First-principles data

compound; symmetry; case; observed; functional; remark; result
YSb₃Te₆; -; freestanding sheet, on the lattice of BiSb3Te6; -; BLYP; doubtful; electron affinity 4.0 eV
orthorhombic GaIn₂As₃; Imm2; +4.5% shear strain between [001] and [100]; -; HSEsol; doubtful: the gap is so narrow that the bands may be crossed or inverted; calculated band gap 0.0 eV
orthorhombic RhCo; Cmcm; -; -; revPBE; not the ground state; "density of states within about 0.2 eV of the Fermi level 1.387 states/eV per atom; mean Fermi velocity 2.198 10⁵ m/s; spin polarisation near the Fermi level 7.94 %; largest spin moment on one atom 1.825 μB"
θ-Al₂O₃; -; +4.5% shear strain between [010] and [100]; -; AM05; -; "hole mass (harmonic mean over directions) 3.863 m_e; energy relative to the unstrained cell 6.882 meV/atom; shear stress 5.162 GPa"
B20 CoGe; -; at 4 GPa; -; LDA; -; lowest optical phonon at the zone centre (negative if imaginary) 150.4 cm⁻¹
AlGaMnTe₄; -; freestanding sheet; -; GGA-PBEsol; -; "density of states within about 0.2 eV of the Fermi level 0.296 states/eV per atom; spin polarisation near the Fermi level 28.44 %; largest spin moment on one atom 3.931 μB"
monoclinic NiPtCo₂Ge₈; C2/m; -; -; r²SCAN; -; "lattice constant a 13.42 Å; lattice constant b 4.036 Å; lattice constant c 6.998 Å; density 8.464 g/cm³; mean distance to the nearest neighbour 2.430 Å; β of the conventional cell 99.60 °"
tetragonal SnPbCa₂F₈; P4mm; -; -; PBE+D3(BJ); -; hole mass (harmonic mean over directions) 2.228 m_e
rhombohedral B₂NP; R3m; -; -; optB88-vdW; -; volume 9 Å³ per atom
trigonal Al₂GaPAs₂; P3m1; -1.2% biaxial strain in the (0001) plane; -; GGA-PBEsol; -; volume 22 Å³ per atom
trigonal ordered AlAs₀.₅Sb₀.₅; P3m1; -; -; GGA-PBE; -; lowest optical phonon at the zone centre (negative if imaginary) 58.09 cm⁻¹
orthorhombic PbGe₃O₈; Cmmm; -; -; r2SCAN+rVV10; -; lowest optical phonon at the zone centre (negative if imaginary) 96.41 cm⁻¹
rhombohedral Ga₇Sb₂As₅; R3m; -; -; SevenNet-l3i5 (machine-learned potential); -; bulk modulus 54 GPa
cubic Li₂S; -; +2% biaxial strain in the (001) plane; unstrained Li2S (Fm-3m): volume = 15.62 Å³/atom (diffraction); MS2; -; volume 16 Å³ per atom
orthorhombic Fe₆TbGe₆; Cmcm; -; -; GGA-PBE; -; energy of formation -0.3 eV per atom
defect chalcopyrite Ga₂ZnSe₄; I4̄; -; band gap = 2.2 eV (defect chalcopyrite, 298 K, approximate); GLLB-SC; -; calculated band gap 2.6 eV